With WC, we obtain for LiSbS2 (space group P3m1) a V/N of 24.7 Å3/atom.
Calculations on HfZr2GeO8 (space group Pmm2) with SevenNet-0+D3(BJ) (machine-learned potential) yield a V/N of 11.0 Å3/atom.
Calculations on TiNbSe4 (titanium niobium selenide) (space group P-6m2) with rev-vdW-DF2 yield a V/N of 21.4 Å3/atom.
Calculations on Mg4ZrSnO8 (space group P2/m) (+1.5% biaxial strain in the (001) plane) with DFT (r2SCAN) yield a V/N of 11.5 Å3/atom.
Calculations on InAlTe2 (space group R-3m) with PET-MAD-S 1.6 (machine-learned potential) yield a V/N of 28.6 Å3/atom.
With DFT (PBE), we obtain for In4GaSbAs4 (space group I-4m2) a V/N of 30.0 Å3/atom.
With DFT (PBEsol), we obtain for MgLiF3 (magnesium lithium fluoride) (space group Pm-3m) a V/N of 11.6 Å3/atom.
Calculations on Cs2NaAlCl6 (cesium sodium aluminum chloride) (space group Fm-3m) ((001) plane strained biaxially by -2%) with DFT (PBEsol) yield a V/N of 25.9 Å3/atom.
With DFT-LDA, we obtain for MgCdPb2O4 (space group P4mm) a V/N of 16.1 Å3/atom.
Calculations on Hg2CrGe2 (space group Imm2) with PET-OMat-S (machine-learned potential) yield a V/N of 22.9 Å3/atom.
With DFT-LDA, we obtain for Pb3Si5 (lead silicide) (space group P3m1) a V/N of 25.0 Å3/atom.
Calculations on ordered Ge0.875Si0.125 (space group P3m1) ((0001) plane strained biaxially by +1%) with DFT (PBE) yield a V/N of 23.9 Å3/atom.
With MACE-MPA-0 (machine-learned potential), we obtain for MoGeSi (space group P4/mmm) ((001) plane strained biaxially by +0.75%) a V/N of 14.7 Å3/atom.
With DFT (PBE), we obtain for CaAl2HfO6 (space group Imm2) a V/N of 10.2 Å3/atom.
Calculations on w-boron nitride with CHGNet 0.3.0+D3(BJ) (machine-learned potential) yield a V/N of 5.9 Å3/atom. In experiments on BN (F-43m), the volume is 5.91 Å³/atom (diffraction).
With DFT (r2SCAN), we obtain for Ba2SrTi3O9 (barium strontium titanium oxide) (space group Amm2) (uniaxial [100] strain of -0.75%) a V/N of 12.6 Å3/atom.
With DFT (PBE), we obtain for NaTi2O3 (sodium titanium oxide) (space group P-3m1) (uniaxial [11-20] strain of -2.4%) a V/N of 10.4 Å3/atom.
Calculations on CuZnAs (copper zinc arsenide) (space group F-43m) ((001) plane strained biaxially by -2%) with DFT (PBE) yield a V/N of 17.3 Å3/atom.
With PET-OMat-S (machine-learned potential), we obtain for ordered ZnS0.6Se0.4 (space group R3m) (uniaxial [1-100] strain of +1.2%) a V/N of 21.7 Å3/atom.
With r2SCAN+D3(BJ)+SOC, we obtain for double perovskite Cs2AgInF6 (space group Fm-3m) a V/N of 18.3 Å3/atom.
Calculations on aluminium antimonide (AlSb) (space group Pa-3) with r2SCAN+D3(BJ) yield a V/N of 26.6 Å3/atom. Measurements on AlSb (F-43m) find a volume of 28.86 Å³/atom (diffraction).
Calculations on ordered Sn0.25Ge0.75Se (space group Cmmm) with DFT (PBE) yield a V/N of 23.9 Å3/atom.
With optB88-vdW, we obtain for the Mn-Ni compound MnNi (space group Amm2) (uniaxial [010] strain of +3%) a V/N of 11.3 Å3/atom. Experiment gives unstrained MnNi (P4/mmm) a volume of 11.89 Å³/atom (diffraction).
With PBE+D3(BJ), we obtain for ordered In0.5Ga0.5Te (space group P-6m2) a V/N of 32.3 Å3/atom.
With DFT (PBEsol), we obtain for the Fe-Co-Ni compound Fe6CoNi (space group P4/mmm) a V/N of 11.0 Å3/atom.
With PET-OMat-S (machine-learned potential), we obtain for silver aluminum ditelluride (AgAlTe2) (space group Pm) (uniaxial [100] strain of +3%) a V/N of 28.8 Å3/atom. In the lab, unstrained AgAlTe2 (I-42d) shows a volume of 29.31 Å³/atom (diffraction).
Calculations on InScAsCl (space group R3m) with r2SCAN+rVV10 yield a V/N of 29.1 Å3/atom.
With MACE-MPA-0 (machine-learned potential), we obtain for Cs3BiCl6 (space group Fm-3m) a V/N of 42.9 Å3/atom. In the lab, Cs3BiCl6 (C2/c) shows a volume of 36.04 Å³/atom (diffraction).
With PET-OMAD-S (machine-learned potential), we obtain for CuPt-type In0.5Al0.5P ((0001) plane strained biaxially by -1.5%) a V/N of 22.4 Å3/atom.
With PET-OMat-S (machine-learned potential), we obtain for Zr2Nb3C2N3 (space group R3m) ((11-20) plane strained biaxially by -2%) a V/N of 11.4 Å3/atom.
Calculations on yttrium hexaboride (YB6) (space group Pm-3m) with DFT (r2SCAN) yield a V/N of 9.8 Å3/atom.
With SevenNet-l3i5 (machine-learned potential), we obtain for ScGaTe2H2 (space group Pmm2) (remark: doubtful: it relaxed to a cell whose proportions differ from the given one's by over 8%) a V/N of 19.1 Å3/atom.